crystal	symmetry	expt.	method	remark	result
Zn2GeSiSb4	I-4	-	HSE06	-	calculated least direct gap 0.85 eV; calculated band gap with spin-orbit coupling 0.54 eV; density 5.31 g/cm³; energy above competing phases 35 meV/atom
Li2MgTaNb3O8	R-3m	-	HSE06	-	calculated least direct gap 2.54 eV; density 6.57 g/cm³; energy above competing phases 47 meV/atom
IrB	F-43m	-	HSE06	-	calculated least direct gap 0.47 eV; density 13.23 g/cm³; energy above competing phases 363 meV/atom
rhombohedral NbKS2	R3m	-	HSE06	-	calculated least direct gap 1.61 eV
trigonal ordered In0.75Al0.25Se	P3m1	-	HSE06	-	calculated least direct gap 1.60 eV
cubic Pa3NaO8	Pm-3m	-	HSE06	-	calculated least direct gap 4.28 eV; density 9.29 g/cm³; energy above competing phases 15 meV/atom
orthorhombic ordered Hg0.25Cd0.75Se	Pmn2_1	-	HSE06	-	calculated least direct gap 1.14 eV
orthorhombic indium(III) nitride	Pbam	InN (P63mc): band gap 0.7 eV (300 K, direct)	HSE06	-	calculated least direct gap 0.71 eV
rhombohedral Mg3GeTe	R3m	-	HSE06	-	calculated least direct gap 1.69 eV
tetragonal MnNd2BaSeS4	I4/mcm	-	HSE06	4f levels left out	calculated least direct gap 1.83 eV
tetragonal Cd2MgSb2	P4_2/nmc	-	HSE06	-	calculated least direct gap 0.76 eV
NbNF2	Pmc21	-	r2SCAN	-	calculated least direct gap 1.34 eV
AgAuPa2N4	R-3m	-	HSE06	-	calculated least direct gap 2.75 eV; density 10.08 g/cm³
WMoS4	P-3m1	Mo0.5W0.5S2 (alloy, 2H, P63/mmc): smallest direct gap 1.94 eV (80 K, reflectance spectroscopy)	HSE06	-	calculated least direct gap 1.89 eV
ScSbTe3	Pnma	-	HSE06+D3	-	calculated least direct gap 1.13 eV; calculated band gap with spin-orbit coupling 0.89 eV; density 6.08 g/cm³; energy above competing phases 29 meV/atom
rhombohedral ordered Mg0.5Cd0.5Cl2	R-3m	-	HSE06+D3	-	calculated least direct gap 5.55 eV; density 3.36 g/cm³; energy above competing phases 12 meV/atom
orthorhombic CuKO	Cmcm	-	HSE06	-	calculated least direct gap 2.40 eV
rhombohedral Al4CdAs4S	R3m	-	HSE06	-	calculated least direct gap 2.38 eV
cubic Pt2Sm2O7	Fd-3m	-	HSE06	4f levels left out	calculated least direct gap 3.34 eV
tetragonal zirconium germanate	I4_1/a	-	HSE06	-	calculated least direct gap 5.90 eV; calculated band gap with spin-orbit coupling 5.74 eV
tetragonal ordered Ge0.25Si0.75C	P-4m2	-	HSE06	-	calculated least direct gap 2.33 eV; calculated band gap with spin-orbit coupling 2.23 eV
Ga4Al2P4S3	Imm2	-	r2SCANh	-	calculated least direct gap 2.69 eV; calculated band gap with spin-orbit coupling 2.69 eV; density 3.36 g/cm³; energy above competing phases 32 meV/atom
TaIrGe	F-43m	-	r2SCAN	-	calculated least direct gap 1.99 eV
trigonal Ge3TeSe2	P3m1	-	HSE06	-	calculated least direct gap 0.83 eV